Within HSE06@PBE, CsBe2BO3F2 (space group R32, #155) is found to have a computed lowest direct bandgap of 7.662 eV. In experiments on it, the optical gap is 8.23 eV (UV absorption edge).

Within DFT-PBEsol, Co2Ni intermetallic (space group P4/nmm, #129) is found to have a total magnetic moment per atom of 1.32 μB/atom.

Within r2SCAN+D3(BJ), ordered W0.5Mo0.5SSe (space group P-6m2, #187) ([1-100] axis strained uniaxially by +1%) is found to have a mean transverse strain ε_trans of -0.185 %.

MgIn2HfO6 (space group P-3m1) (+2.25% uniaxial strain along [11-20], other dimensions held) was studied in DFT-PBEsol (remark: without LO-TO splitting), where its maximum zone-center phonon frequency (no LO-TO splitting) equals 650 cm-1.

Within CHGNet 0.3.0 (machine-learned potential), B2 CoFe (space group Pm-3m, #221) ([110] axis strained uniaxially by -2%) is found to have a volume per atom of 11.4 Å³/atom. Experiment gives unstrained CoFe (Pm-3m) a volume of 11.66 Å³/atom (diffraction).

Within DFT-r2SCAN, YRu3GaBi (space group P-6m2) (remark: doubtful) is found to have a spin polarisation in the vicinity of the Fermi level of -41.58 %.

Within DFT-r2SCAN, a 2D form of iron sulfide FeS (in-plane uniaxial ε = -1.5%, ⊥ shortest lattice translation) is found to have a D(E) averaged from about 0.2 eV below to about 0.2 eV above EF of 0.457 states/eV per atom.

the sodium lanthanum hafnium oxide NaLaHf2O6 (space group Fm-3m, #225) was studied in PW91, where its computed E_gap equals 2.74 eV.

Within DFT (LDA), Ti6GaBSb (space group P-6, #174) (uniaxial [0001] strain of +1%, laterally clamped) is found to have a D(E) averaged from about 0.2 eV below to about 0.2 eV above EF of 0.711 states/eV per atom.

RuCuGa4 intermetallic (space group Pmmm, #47) (+1.5% biaxial strain parallel to (001)) was studied in DFT (LDA), where its a equals 3.187 Å, its b-axis lattice constant equals 4.405 Å, its unit-cell edge length c equals 6.494 Å, its volumetric mass density equals 8.076 g cm⁻³, its avg. NN distance rNN equals 2.516 Å and its minimum distance from Cu to its nearest neighbors equals 2.515 Å.

TiNbN2 (space group I41/amd) was studied in DFT-PBEsol, where its ΔHf equals -1.80 eV atom⁻¹.

Sc2AlB3N6 (space group P3m1) was studied in DFT (LDA), where its D(E) averaged from about 0.4 eV below to about 0.4 eV above EF equals 0.375 states/eV per atom.

Within RPBE, Cd3MgS2Se2 (space group P3m1) is found to have a volume per atom of 28.1 Å³/atom.

the magnesium tin arsenide MgSnAs2 (space group P3m1, #156) was studied in SevenNet-l3i5 (machine-learned potential), where its lowest q = 0 optical phonon frequency ν_opt (minus sign if imaginary) equals 56.25 cm-1.

ordered Mg0.5Zn0.5 (space group P63/mmc, #194) (uniaxial [0001] strain of +2.4%, laterally clamped) was studied in DFT-PBE, where its D(E) averaged from about 0.4 eV below to about 0.4 eV above EF equals 0.343 states/eV per atom and its axial stress under uniaxial loading (tensile positive) equals 1.383 GPa.

NbAsBr (space group P3m1, #156) was studied in rev-vdW-DF2, where its ΔHf equals -0.49 eV atom⁻¹.

the hafnium iron tin antimonide HfFe2SnSb (space group I4mm, #107) was studied in DFT-PBE (remark: not the ground state), where its D(E) averaged from about 0.4 eV below to about 0.4 eV above EF equals 0.860 states/eV per atom and its largest atomic spin magnetic moment equals 2.557 μB.

Within DFT-PBE, LaCu2 intermetallic (space group P6/mmm, #191) is found to have a ΔHf of -0.18 eV atom⁻¹.

Ge2OF2 (space group C2/m) (-1% biaxial strain in the (001) plane) was studied in r2SCAN+rVV10, where its a equals 8.537 Å, its unit-cell edge length c equals 4.785 Å, its volumetric mass density equals 4.342 g cm⁻³, its minimum distance from Ge to its nearest neighbors equals 1.893 Å and its strain along the (001) plane normal equals 0.549 %.

the chromium copper arsenide CrCuAs (space group P-62m, #189) was studied in AM05 (remark: not the ground state), where its total magnetic moment per atom equals 1.28 μB/atom.

Within MACE-MPA-0+D3(BJ) (machine-learned potential), K2NaAlF6 (space group Fm-3m) (+0.75% biaxial strain in the (111) plane) is found to have a volume per atom of 13.7 Å³/atom. Experimentally, unstrained K2NaAlF6 (Fm-3m) has a volume of 13.36 Å³/atom (diffraction).

In2TeSe (space group R3m) was studied in DFT-HSE06, where its computed E_gap equals 0.45 eV.

ordered Cd0.5Zn0.5O (space group P-4m2, #115) ([100] axis strained uniaxially by +0.75%) was studied in DFT-PBEsol, where its volume per atom equals 13.9 Å³/atom.

hexagonal Mg2Ni (under 20 GPa pressure) was studied in DFT-PBE, where its D(E) averaged from about 0.4 eV below to about 0.4 eV above EF equals 0.425 states/eV per atom.